Simulation summary

La2MnNiO6 in P21/c, (010) surface, 5.4 Å film / HSE06 / calculated bandgap energy: 2.04 eV [expt.: La2MnNiO6 (P21/c): optical gap = 1.42 eV (assuming direct allowed transitions, at an unstated temperature, from a Tauc plot of absorption, on a polycrystal)]
rock-salt ScAs(001) slab, 8.1 Å film / PBEsol / electronic density of states near the Fermi level (within about 0.2 eV): 0.143 states/eV per atom
Ti2MoGe2 in P4/mbm, (100) surface, 13.2 Å film / r²SCAN / electronic density of states near the Fermi level (within about 0.2 eV): 0.680 states/eV per atom
Al2 In1 N4 Sc1(010) slab in C2/m, monoclinic, 7.6 Å film / r2SCAN+rVV10 / surface energy per unit area: 2.78 J m-2
Co3 Rh1(110) slab in P4/mmm, tetragonal, 7.2 Å film / r²SCAN / net magnetization: 1.69 μB/atom
I2 Pd1 Se6, point defect Bi(Se) (site 2 of 3) in a sheet, 1 in 24 / rVV10 (remark: doubtful: a missing or small moment may come from starting with too little spin, or none) / workfunction: 5.05 eV
Mg5Zn in P4/mmm, (110) surface, 8.9 Å film / r²SCAN / average distance from each atom to its closest neighbor: 2.947 Å / distance between the top and bottom atomic planes of the slab: 7.021 Å / minimum interatomic distance: 2.764 Å
Ge4 Ni3 Pt1 Ru3 in P3m1, trigonal / BEEF-vdW / electronic density of states near the Fermi level (within about 0.4 eV): 0.734 states/eV per atom
CaAg2GeS4 in I222 / PET-OMAD-S (machine-learned potential) (remark: without LO-TO splitting) / top zone-centre optical mode: 377 cm-1
In1 Mg1 Sr3(001) slab in Cmcm, orthorhombic, 5.8 Å film / HSE06 (remark: doubtful: it includes the strain energy of another functional's geometry) / surface energy per unit area: 0.46 J m-2
As1 P1 S8 Sc2 in P1, triclinic / rev-vdW-DF2 / m_e*: 0.82 m₀
C1 V3 in Pnma, orthorhombic / r²SCAN / volume: 10.9 Å^3/atom
As8 Hf2 Ni3 Zr2 in P-4m2, tetragonal, point defect Si(As) (site 3 of 4), 12.5% Si / r²SCAN / electronic density of states near the Fermi level (within about 0.4 eV): 0.468 states/eV per atom
Fr2MgS2 in Ibam, neutral Mg interstitial, 30-atom cell / PBEsol / calculated widest gap in the density of states around E_F: 1.554 eV / calculated E_LUMO − E_HOMO: 0.672 eV
Ir1 Ni1 Y2 in Fm-3m, cubic, neutral point defect V(Y), 32-atom cell, from the pure elements / PET-OMat-S (machine-learned potential) / defect formation enthalpy ΔH_f: 3.10 eV
Cu2GeO3 in Cc, (010) surface, 5.3 Å film / r²SCAN / conduction band minimum below the vacuum level: 4.81 eV